Simulation summary

S5 Sn3 Te3 Zr1 in P3m1, at a pressure of 1.5 GPa by TM → mean density of states in a window of roughly ±0.4 eV centred on E_F 0.243 states/eV per atom
Cd3 Mg1 S1 Se3 in P3m1 by WC → hole effective mass (harmonic mean over directions) 0.262 m0
Al5 As4 In2 P3 in R3m by r²SCAN → D_calc 3.856 g/cm³, mean nearest-neighbour (NN) spacing 2.451 Å, a 4.034 Å, lattice parameter c 69.43 Å, mean distance between the phosphorus site and the 4 closest atoms 2.468 Å
Br6 Na2 Pd1 in R-3 by HSE12 → calculated min. direct gap 2.197 eV
Ge2 Hf1 Sn1 in Pmc21 by GGA-PBEsol → ΔH_f 0.0 eV atom⁻¹
C4 O1 S5 in Pc, at a pressure of 2 GPa by r2SCAN+D3(BJ) → hole effective mass (harmonic mean over directions) 1.551 m0
Co3 Cr1 V4 in P4/mmm, +2% isotropic strain within the (001) plane by r²SCAN (remark: doubtful) → mean density of states in a window of roughly ±0.2 eV centred on E_F 0.667 states/eV per atom, DOS spin polarization near E_F 69.54 %, largest on-site spin moment 1.468 Bohr magnetons
S1 Ti2 in P63/mmc by GFN1-xTB (tight binding) → volume per atom 17 Å³ per atom; vs measured: S1 Ti2 (Pnnm): volume 14.72 Å³/atom (diffraction)
N2 Na2 Si1 in C2/m by HSE (remark: doubtful) → electron band mass 0.30 m0
C1 Si7 in P-4m2 by TPSS → calculated energy band gap 0.0 eV
Cs1 F6 K1 Te1 in P312, +2.4% shear, axes [0001] and [11-20] by r²SCAN → calculated min. direct gap 4.552 eV
Co3 Ir1 Ni2 Ta2 in Cmmm by r²SCAN → polycrystalline longitudinal sound velocity 5.618 km/s, transverse sound velocity v_t of the polycrystalline aggregate 3.150 km/s, θ_D^el 450.2 K
Cs4 Pd2 Se1 Te3 in Cmc21, Cm-ordered, unlike-pair fraction 50% by HSE → volume per atom 37 Å³ per atom
α-Sn by HSE → mean density of states in a window of roughly ±0.2 eV centred on E_F 0.010 states/eV per atom
C1 Cr1 N2 V2 in Fmmm, +1% isotropic strain within the (001) plane by HSE → net magnetization 0.2 Bohr magnetons per atom
CoAg2Al2 in R3m, spins alternating (11-20) planes by r²SCAN → mean density of states in a window of roughly ±0.4 eV centred on E_F 0.428 states/eV per atom, largest on-site spin moment 1.357 Bohr magnetons